Computed values

| Formula | Symmetry | Case | experiment | Functional | Remark | Result |
|---|---|---|---|---|---|---|
| LaGaO3 (lanthanum gallium oxide) | Pm-3m, cubic | - | LaGaO3 (Pnma): volume 11.74 Å³/atom (diffraction) | HSE06+D3 | - | V/N 11.5 Å³ per atom |
| Fr2NiH4 | I4/mmm, tetragonal | at 1.5 GPa | - | DD-RSH-CAM | - | calculated lowest direct bandgap 4.731 eV; median ħω of optical transitions 12.11 eV |
| hcp aluminium | P63/mmc, hexagonal | +1.6% uniaxial strain along [0001] | unstrained Al (Fm-3m): band gap 0 eV (a metal, no gap) | HSE06 | - | calculated bandgap 0.00 eV |
| ordered Cd0.75Zn0.25Se0.625Te0.375 | P3m1, trigonal | +2.25% shear strain between [0001] and [1-100] | - | PET-MAD-S 1.6 (machine-learned potential) | - | strain energy per atom 0.601 meV/atom; σ_shear 0.295 GPa |
| ZrSn4S7Se3 | P3m1, trigonal | - | - | MACE-MPA-0 (machine-learned potential) | doubtful: it includes the strain energy of another functional's geometry | formation energy per atom -0.58 eV/atom |
| Hg3BeS2Se2 | Cmm2, orthorhombic | - | - | TM | - | calculated bandgap 0.29 eV |
| Sr2Pt3LiAs4 | P-4m2, tetragonal | on the lattice of Sr2Pt3LiSb4 | - | r2SCAN | - | calculated bandgap 0.00 eV |
| Ni5CuAl4 | P4/mmm | - | - | HSE06 | - | B_0 171 GPa |
| ordered Sc0.5In0.5BN2 | P4/mmm, tetragonal | - | - | HSE06 | - | calculated bandgap 0.00 eV |
| HfNbTe4 | P-3m1, trigonal | - | - | PET-OMat-S (machine-learned potential) | doubtful: it includes the strain energy of another functional's geometry | formation energy per atom -0.61 eV/atom |
| FeCu12In3 | P4/mmm, tetragonal | +3% uniaxial strain along [100] | - | PBEsol | - | c 13.96 Å; mass density 9.194 g/cm3; average nearest-neighbor distance 2.571 Å; shortest Fe–X distance (X in the first shell) 2.458 Å; d_max from Fe to its first coordination shell 2.743 Å; mean transverse normal strain -1.205 % |
| AuBiTe | C2/c | +0.8% biaxial strain in the (001) plane | - | r2SCAN | - | strain energy per atom 0.831 meV/atom; average in-plane stress (tensile positive) 0.550 GPa |
| LaPd4Al | Cmmm, orthorhombic | - | - | PBEsol | - | V/N 17.7 Å³ per atom |
| ordered Cs1.5Li0.5PdH2 | Amm2, orthorhombic | - | - | LDA+SOC | - | calculated lowest direct bandgap 0.491 eV |
| ZrCrIr6 | P4/mmm, tetragonal | on the lattice of VCrIr6 | - | PBEsol | - | magnetic moment per atom 0.07 μB/atom |
| hafnium indium carbide MAX phase | - | - | - | OFR2 | - | near-Fermi-level density of states (DOS, window half-width ≈ 0.2 eV) 0.250 states/eV per atom |